Calculations on the indium bromide InBr (Cmcm) with HSE06@PBE yield a calculated energy band gap of 1.50 eV. Measurements on it find a band gap of 2.13 eV (an indirect exciton gap, at 2 K, by wavelength-modulated absorption, on a single crystal).

With HSE06+D3(BJ)-ATM, we obtain for CdZn3S2O2 (Amm2) a calculated energy band gap of 2.25 eV.

Calculations on the (100) facet of cadmium zinc selenide CdZn4Se5 (I-4m2) (8.1-Å-thick slab) with GGA-PBE yield a calculated energy band gap of 1.96 eV. Measurements on Cd0.2Zn0.8Se (alloy, zincblende, F-43m) find a band gap of 2.37 eV (film, 300 K, spectroscopic ellipsometry).

Calculations on the scandium indium gallium nitride Sc3InGa2N6 (P2/m) with PBE0 yield a calculated energy band gap of 3.16 eV.

With vdW-DF-cx, we obtain for the yttrium telluride YTe3 (Cmcm) a calculated energy band gap of 0.00 eV.

With GGA-PBEsol, we obtain for the (100) facet of Mn-Fe compound MnFe6 (C2/m) (13.1-Å-thick slab) a calculated energy band gap of 0.00 eV.

Calculations on Al5As3PSb (Imm2) with GGA-PBE yield a calculated energy band gap of 1.12 eV.

With LDA, we obtain for a sheet of 4H-SnS2 (P63mc) (3 layers) a calculated energy band gap of 1.16 eV. As measured, bulk SnS2 (4-layer polytype, P63mc) has a band gap of 2.22 eV (optical absorption).